DFT results

crystal, space group, theory, result, expt.
C₃₆H₂₈N₂NiO₂, P1̄, r2SCAN+rVV10 shifted to the HSE06 gap, long-wavelength index of refraction 1.93; optical permittivity ε_opt 3.71; refractive index at 589 nm 2.05; optical anisotropy Δn in the long-wavelength limit 0.519; double refraction for 589 nm light 0.671; direct absorption onset at α = 1 μm⁻¹ 2.68 eV, -
Ba3La7Cr7Ti3O30, P1, r2SCAN+U, me* along b 1.3 m_e; electron effective mass me* along the a direction 4.6 m_e, -
Y₃AuC, Pnma, r2SCAN, CIE L* 73; a* -2; color parameter b* 5; C*ab 5, -
ScZr₂InN, P4/mmm, r2SCAN, principal EFG component Vzz at the N site 1.00 ×10²¹ V/m²; N quadrupolar asymmetry parameter ηQ 0.00; modulus of the nitrogen nuclear quadrupole coupling e²Qq/h 0.494 MHz; maximum nitrogen nuclear quadrupole resonance (NQR) frequency 0.370 MHz, -
Tl2InPaF8, I-4m2, r2SCAN, density of states effective mass for electrons 31 m_e; effective conduction band density of states (300 K) 4.4e+21 per cm³; energy offset of the second conduction band from the first 0.00 eV; effective hole mass 5.4 m_e; effective hole mass for density of states calculations 6.5 m_e; VB effective density of states at 300 K 4.2e+20 per cm³, -
Mg₄PtZn₂, R3̄m, r2SCAN, "free-carrier plasma frequency 5.60 eV; vF,rms 8.82 ×10⁵ m/s; interconnect figure of merit ρλ 15.0 ×10⁻¹⁶ Ω m²; ħω_p,min 4.68 eV; maximum plasma frequency 6.01 eV; resistivity–mean free path product along the best axis 13.5 ×10⁻¹⁶ Ω m²", -
C₁₄H₁₅ClHg₂I₂N₂OS, P1̄, r2SCAN+rVV10, occupation n_5p per I atom 5.5; occupied I 5p band center relative to the valence band maximum -0.88 eV; occupation n_3p per Cl atom 5.6; occupied Cl 3p band center relative to the valence band maximum -2.24 eV, -
CeRu₂CP, Cmcm, r2SCAN, incompressibility 189 GPa, -
UH₂Te, Pmmn, r2SCAN, density of states effective mass for electrons 6.7 m_e; effective conduction band density of states (300 K) 4.3e+20 per cm³; energy distance to the next-lowest conduction band with the same spin orientation 0.07 eV; effective hole mass 0.45 m_e; effective hole mass for density of states calculations 0.51 m_e; VB effective density of states at 300 K 9.2e+18 per cm³, -
La₂Zn₂SbAsO₂, P4mm, r2SCAN, density of states effective mass for electrons 0.32 m_e; effective conduction band density of states (300 K) 4.5e+18 per cm³; energy offset of the second conduction band from the first 0.79 eV; effective hole mass 0.37 m_e; effective hole mass for density of states calculations 1.8 m_e; VB effective density of states at 300 K 5.9e+19 per cm³, -
Sr₃Al₄Si₂, C2/m, r2SCAN, mean Bader charge on strontium atoms 1.35 e; mean Bader charge on silicon atoms -2.41 e, -
YB, P4/mmm, r2SCAN, net magnetization 0.10 μB per atom, -
Ra3Ga3NbSi2O14, P321, r2SCAN, formation energy per atom -2.83 eV per atom, -
Sr₂GaN, Pnma, r2SCAN+rVV10, CIE L* 56; a* -3; color parameter b* -8; C*ab 8, -
Sc₄ZnSnO, Cmcm, r2SCAN, ρ × λ (worst axis) 66.7 ×10⁻¹⁶ Ω m², -
Heusler-type Mn₃Si, -, r2SCAN, volume-normalised absorption cross-section of a small spherical particle in water over 400–700 nm 6.7 μm²/μm³; volume-normalised absorption cross-section of a small spherical particle in water over 700–1350 nm 5.9 μm²/μm³, -
ErTl₃, Pm3̄m, r2SCAN, atomic volume 26.0 Å3/atom, volume 25.32 Å³/atom (diffraction)
Y₃RuBi, P2₁/m, r2SCAN+rVV10, modulus of the bismuth nuclear quadrupole coupling e²Qq/h 215 MHz; maximum bismuth nuclear quadrupole resonance (NQR) frequency 34.1 MHz, -
SrLaY2Ru, P4/mmm, r2SCAN, second-order elastic constant C11 76.5 GPa; second-order elastic constant C12 33.1 GPa; second-order elastic constant C13 25.3 GPa; second-order elastic constant C33 65.2 GPa; second-order elastic constant C44 20.2 GPa; second-order elastic constant C66 17.6 GPa, -
Ag2GaAl, Pmm2, r2SCAN, position of the reflectivity dip 520 nm; reflectance at the dip 71 %, -
RbPdU2S4, Cmcm, r2SCAN, NN Pd–S separation 2.43 angstrom; NN U–S separation 2.72 angstrom; NN Rb–S separation 3.18 angstrom, -
Sc₂ZnGe₂, P4/mbm, r2SCAN, ρ × λ (worst axis) 25.6 ×10⁻¹⁶ Ω m², -
La₂Pd₂Pt, Immm, r2SCAN, minimum Pd–Pd interatomic distance 2.73 angstrom; NN Pd–Pt separation 2.92 angstrom; NN La–Pd separation 2.97 angstrom, -
Ca₂IrSi, R3m, r2SCAN+rVV10, density of states at the Fermi energy 0.75 per eV per atom, -